Compound; Symmetry; System; Functional; Calculated E_g (direct) [eV]; experimental value
ordered In0.5Ga0.5As0.5P0.5; #26; (010) surface, 21.5 Å film; HSE06@PBE; 1.165; -
SnGeBi4Te8; C2/m; -; HSE06@PBE; 0.678; -
θ-Al2O3; -; (100) surface, 11.6 Å film; HSE06@PBE; 6.424; bulk Al2O3 (hR10, R-3c): band gap = 8.7 eV (ceramic, >99% purity)
rock salt LiCl; -; (110) surface, 5.4 Å film; HSE06@PBE; 5.887; bulk LiCl (Fm-3m): band gap = 9.5 eV (approximate, exciton absorption not clearly separated, optical absorption)
ordered Sc0.5Ga0.5N; #156; -; DFT (PBEsol); 2.170; -
MgZn2S2Se; P3m1; (11-20) surface, 3.9 Å film; PBEsol+D3(BJ); 3.011; -
ordered Si0.5Ge0.5; #166; (11-20) surface, 4.0 Å film, hydrogen-capped; DFT-LDA; 2.045; -
calcium aluminum germanide (CaAl2Ge2); #164; (11-20) surface, 8.4 Å film; revPBE+D3(BJ); 0.586; -
N2 O1 Si2; #36; -; HSE06@PBE; 6.390; -
PtS2; P-3m1; sheet, 3 layers; HSE06 hybrid DFT; 1.767; -
B4 N3 P1; #166; -; HSE06@PBE; 3.946; -
lanthanum tantalum oxide (LaTaO4); #15; (010) surface, 17.1 Å film; DFT-LDA; 3.681; -
Ge1 Si3 Sn2; #44; (100) surface, 8.2 Å film, hydrogen-capped; HSE06@PBE; 1.510; -
rhodium sulfide (Rh2S3); -; thin film exposing the (0001) face, about 8 Å thick; HSE06@PBE; 0.958; -
rutile TiO2; -; -; HSEsol; 3.330; smallest direct gap = 3.2 eV (rutile)
Ga8Se7S; Cm; sheet, 2 layers; HSE06@PBE; 2.284; -
yttrium scandium aluminum nitride (YScAlN3); #156; (11-20) surface, 4.8 Å film; HSE06 hybrid DFT; 1.457; -
zinc blende HgTe; -; (110) surface, 11.5 Å film; HSEsol; 0.955; bulk HgTe (zincblende, F-43m): band gap = 0.0 eV (298 K, zero-gap, direct)
ordered PbS0.5Se0.5; #123; -; MS2; 0.378; PbS0.5Se0.5 (alloy, Fm-3m): band gap = 0.33 eV (300 K)
zircon (ZrSiO4); -; (110) surface, 9.4 Å film; PBE0@PBE; 7.161; -
zinc-blende AlAs; F-43m; (110) surface, 14.2 Å film; HSE06@PBE; 2.117; bulk AlAs (zincblende, F-43m): smallest direct gap = 2.95 eV (300 K)
Mo1 Se1 Te1; #164; -; PBE0@PBE; 2.433; -
GaAlO3; R3c; -; DFT (PBEsol); 4.054; GaAlO3 (alloy, R-3c): band gap = 6.45 eV (film, XPS energy-loss onset)
orthorhombic MgSiN2; Pna21; (010) surface, 13.0 Å film; HSE06 hybrid DFT; 4.439; MgSiN2 (Pna21): smallest direct gap = 6.35 eV (film, optical transmittance)
Sb2 Se3; #62; -; GLLB-SC; 1.505; smallest direct gap = 1.22 eV
Ga3P2As; Imm2; (010) surface, 11.8 Å film; HSE06@PBE; 2.015; -
Li2SnN2; P-3m1; (10-11) surface, 7.6 Å film; PBE0@PBE; 2.862; -
ordered In0.75Ga0.25P0.5As0.5; #8; -; HSE06@PBE; 0.873; -
ThCr2Si2-type BaZn2As2; -; (101) surface, 3.9 Å film; r2SCAN meta-GGA; 0.884; -
magnesium zinc sulfide (MgZn2S3); #8; (010) surface, 17.2 Å film; HSE06@PBE; 3.858; -
tantalum oxide (Ta2O5); #65; -; DFT (PBE); 2.937; Ta2O5 (Amm2): band gap = 4.0 eV (powder, diffuse reflectance)
ordered Ga0.75Al0.25As0.5Sb0.5; #156; (11-20) surface, 4.2 Å film; PBE+D3; 1.644; -